Experiment gives AlAs (zincblende, F-43m) a bulk modulus of 77 GPa. With PET-OMAD-S (machine-learned potential), we obtain for wurtzite AlAs in P63mc an incompressibility of 70 GPa.

Experiment gives Ga3PO7 (R3m) a volume of 11.06 Å³/atom (293 K, diffraction). With PET-OMAD-S (machine-learned potential), we obtain for Ga3PO7 in R3m a volume of 11 Å³ per atom.

With PBE, we obtain for Rb2WCl6 in Fm-3m (on the lattice of Cs2WCl6) a ν (Hill average) of 0.255, a longitudinal wave speed c_L in a polycrystal of 1.731 km s⁻¹, a speed of sound (shear waves, polycrystal) of 0.992 km s⁻¹ and a Θ_D (elastic) of 102.8 K.

Calculations on AlCu2W in Fm-3m with PBEsol yield a theoretical band gap of 0.0 eV.

With r2SCAN, we obtain for Hg2ZnSTe2 in P3m1 (on the lattice of CdHg2STe2) a theoretical band gap of 0.0 eV.

Calculations on Sb2TiScO6 in Pmm2 with RPBE yield a magnetic moment per atom of 0.1 Bohr magnetons per atom.

With LDA, we obtain for SnGe5 in C2/m (+1% biaxial strain in the (001) plane, other dimensions held) a strain energy E_s of 2.319 meV atom⁻¹ and a mean biaxial stress (tension positive) of 1.522 GPa.

Calculations on Ir2Fe3Cr3 in P-6m2 with SevenNet-l3i5 (machine-learned potential) yield a stiffness matrix element C44 of 35.95 GPa.

When unstrained WNiO4 (P2/c) is measured, the ordered moment is 2.25 μB (single crystal, for Ni, single-crystal neutron diffraction). Calculations on wolframite-type WNiO4 (-2.4% uniaxial strain along [001]) with r2SCAN yield a largest atomic spin magnetic moment of 1.663 μB, a strain energy E_s of 5.059 meV atom⁻¹ and an applied uniaxial stress (σ > 0 for tension) of -6.071 GPa.

Calculations on TiFe2BaO6 in R3 (+1% uniaxial strain along [0001]) with rigid-ion Morse (force field) yield a volume of 12 Å³ per atom.

With PBE, we obtain for Li4Ag3KS4 in P-43m (remark: doubtful) an ε(0) of 23.

Calculations on In4Ag3Sb in Pm (+0.75% shear strain between [100] and [010]) with SevenNet-l3i5 (machine-learned potential) yield a strain energy E_s of 0.042 meV atom⁻¹ and a σ_shear of 0.071 GPa.